Calculated properties

Crystal	Symmetry	System	Method	Remark	Result	observed
Ti$_{3}$RuCu$_{2}$	No. 123	neutral V$_\text{Ru}$, 24-atom cell	N12	-	density of states within about 0.4 eV of the Fermi level 1.147 states/eV per atom; spin polarisation near the Fermi level -0.52 %; largest spin moment on one atom 0.500 μB	-
BaMgRu$_{2}$O$_{8}$	No. 82	-	HSE06 hybrid DFT	-	net magnetic moment 0.17 μB per atom	-
BaVAsO$_{6}$	No. 149	(11-20) facet, 5.0 Å film	HISS	-	theoretical band gap 5.60 eV	-
Ta$_{2}$V$_{2}$Si$_{4}$As$_{3}$P	No. 107	-	HSE06 hybrid DFT	-	formation energy -0.58 eV per atom	-
MgAgP	No. 216	(110) facet, 8.6 Å film	TASK	-	electron affinity 2.68 eV	-
ZrSn$_{2}$Se$_{6}$	-	neutral Se$_\text{Sn}$ in a sheet, 36-atom cell, from the pure elements	r2SCAN+SOC	doubtful: it includes the strain energy of another functional's geometry	formation energy 1.73 eV	-
Al$_{2}$SbBi	No. 122	(110) facet, 13.3 Å film	r2SCAN meta-GGA	-	surface energy 0.56 J/m²	-
copper germanium selenide	No. 36	-	r2SCAN meta-GGA	-	volume 21.6 Å³ per atom	Cu2GeSe3 (Cc): volume 21.48 Å³/atom (293 K, diffraction)
CuZn$_{2}$Al	No. 59	(100) facet, 6.4 Å film	HISS	-	density of states within about 0.2 eV of the Fermi level 0.247 states/eV per atom	-
MgS$_{2}$	No. 205	(001) facet, 9.1 Å film	HSE06 hybrid DFT	-	ionization potential 6.17 eV	-
α-gallium oxide	-	Re$_\text{Ga}$, 1 in 16	rMS-RPBEl	doubtful: differences from other cells or methods may come from unequal k-meshes, smearings or other settings	largest spin moment on one atom 1.798 μB	-
BaNbRhAs$_{2}$	No. 119	(100) facet, 10.2 Å film	r2SCAN meta-GGA	-	mean distance to the nearest neighbour 2.676 Å; distance between the film's outermost nuclei 8.358 Å; shortest distance between two atoms 2.419 Å	-